{"compound": "rutile SnO₂", "space_group": "P4₂/mnm", "system": "+0.75% (001) biaxial strain", "method": "mBJ", "conduction-band effective mass [m0]": 0.29, "observed": "unstrained SnO2 (P42/mnm): electron mass = 0.3 m_e (density-of-states)"}
{"compound": "BaAlGeH", "space_group": "P3m1", "system": "biaxially strained by +2% in the (0001) plane, cell otherwise fixed", "method": "DFT (PBEsol)", "conduction-band effective mass [m0]": 0.24}
{"compound": "rock-salt CaSe", "space_group": "Fm-3m", "system": "+2.25% [001] uniaxial strain", "method": "DFT (PBE)", "remark": "doubtful", "conduction-band effective mass [m0]": 0.41}
{"compound": "rock-salt ZnO", "space_group": "Fm-3m", "system": "at 12 GPa", "method": "r2SCAN meta-GGA", "conduction-band effective mass [m0]": 0.23, "observed": "ZnO (wurtzite, P63mc) at ambient pressure: electron mass = 0.28 m_e (isotropic)"}
{"compound": "LiN3", "space_group": "R-3m", "method": "r2SCAN meta-GGA", "conduction-band effective mass [m0]": 1.57}
{"compound": "MgZnTe2", "space_group": "P-4m2", "system": "+0.5% biaxial strain in the (001) plane", "method": "PBE+D3", "conduction-band effective mass [m0]": 0.12}
{"compound": "wurtzite AlAs", "space_group": "P63mc", "method": "DFT (PBE)", "remark": "doubtful", "conduction-band effective mass [m0]": 0.19, "observed": "AlAs (F-43m): electron mass = 0.71 m_e (low temperature)"}
{"compound": "CaBe2P2", "space_group": "P-3m1", "method": "DFT (PBEsol)", "remark": "doubtful", "conduction-band effective mass [m0]": 0.42}
{"compound": "ordered AlAs₀.₅Sb₀.₅", "space_group": "P-4m2", "method": "DFT (PBE)", "conduction-band effective mass [m0]": 0.11}
{"compound": "B6P", "space_group": "R-3m", "system": "-1.2% biaxial strain in the (0001) plane", "method": "vdW-DF-C09", "conduction-band effective mass [m0]": 0.38}
{"compound": "cubic CdSe", "space_group": "F-43m", "system": "-0.8% [001] uniaxial strain", "method": "rSCAN", "conduction-band effective mass [m0]": 0.09, "observed": "CdSe (F-43m): electron mass = 0.119 m_e (film, doped, 10.5 nm, 4.2 K, cyclotron resonance)"}
{"compound": "c-BAs", "method": "GFN1-xTB (tight binding)", "conduction-band effective mass [m0]": 0.35}
{"compound": "Li₂SiN₂", "space_group": "I4/mmm", "system": "lattice fixed to that of Li₂CN₂", "method": "optB86b-vdW", "conduction-band effective mass [m0]": 0.30}
{"compound": "HgCd₂S₃", "space_group": "P3m1", "system": "lattice fixed to that of HgZn₂S₃", "method": "GLLB-SC", "conduction-band effective mass [m0]": 0.14}
{"compound": "CdGeN2", "space_group": "R-3m", "system": "on the lattice of ZnGeN2", "method": "DFT (PBEsol)", "remark": "doubtful", "conduction-band effective mass [m0]": 0.71}
{"compound": "zinc-blende CdTe", "space_group": "F-43m", "system": "+1.5% biaxial strain in the (001) plane", "method": "DFT (PBEsol)", "conduction-band effective mass [m0]": 0.05, "observed": "unstrained CdTe (F-43m): electron mass = 0.1 m_e (298 K)"}
{"compound": "InAl₂Sb₂As", "space_group": "I-4m2", "method": "DFT (PBEsol)", "conduction-band effective mass [m0]": 0.04}
{"compound": "β-SiC", "system": "-1.2% (001) biaxial strain", "method": "DFT-LDA", "conduction-band effective mass [m0]": 0.29, "observed": "unstrained SiC (3C, F-43m): electron mass = 0.32 m_e (conductivity)"}
{"compound": "SrGaSiH", "space_group": "P3m1", "system": "-2% (0001) biaxial strain", "method": "DFT (PBE)", "conduction-band effective mass [m0]": 0.30}
{"compound": "ordered Mg₀.₅Zn₀.₅O", "space_group": "P-6m2", "system": "-2% (0001) biaxial strain", "method": "PBEsol+U", "conduction-band effective mass [m0]": 0.28}
{"compound": "c-BN", "system": "-1% (111) biaxial strain", "method": "r2SCAN meta-GGA", "conduction-band effective mass [m0]": 0.37}
{"compound": "ordered SrSe₀.₂₅S₀.₇₅", "space_group": "Pm-3m", "method": "DFT (PBEsol)", "conduction-band effective mass [m0]": 0.39}
{"compound": "cubic BaF₂", "space_group": "Fm-3m", "system": "[110] axis strained by +3%, remaining dimensions unchanged", "method": "DFT-LDA", "conduction-band effective mass [m0]": 0.48}
{"compound": "spinel ZnAl₂S₄", "method": "r2SCAN meta-GGA", "conduction-band effective mass [m0]": 0.39}
{"compound": "Li₃Sb", "space_group": "Fm-3m", "system": "-0.8% [110] uniaxial strain", "method": "GLLB-SC", "remark": "doubtful: the result may have an error that comes from the set-up or the analysis", "conduction-band effective mass [m0]": 0.36}
{"compound": "CaMg₂Bi₂", "space_group": "P-3m1", "system": "at p = 1 GPa", "method": "DFT-LDA", "conduction-band effective mass [m0]": 0.28}
{"compound": "GaBNP", "space_group": "P3m1", "system": "biaxially strained by +3% in the (0001) plane, cell otherwise fixed", "method": "DFT (PBE)", "conduction-band effective mass [m0]": 0.22}
{"compound": "ordered Si₀.₅Ge₀.₅", "space_group": "P-6m2", "method": "DFT (PBEsol)", "remark": "doubtful: the gap is so narrow that the bands may be inverted", "conduction-band effective mass [m0]": 0.39}
{"compound": "PbFCl-type BaFI", "method": "rev-vdW-DF2", "conduction-band effective mass [m0]": 0.48}
{"compound": "ZnTe", "method": "optB86b-vdW", "conduction-band effective mass [m0]": 0.08, "observed": "electron mass = 0.12 m_e (average weighted mass)"}
{"compound": "sphalerite (ZnS)", "system": "-1% [110] uniaxial strain", "method": "r2SCAN meta-GGA", "conduction-band effective mass [m0]": 0.20, "observed": "unstrained ZnS (cubic, F-43m): electron mass = 0.34 m_e"}
{"compound": "HfSiC₂", "space_group": "P3m1", "system": "+2% [1-100] uniaxial strain", "method": "DFT (PBEsol)", "conduction-band effective mass [m0]": 0.33}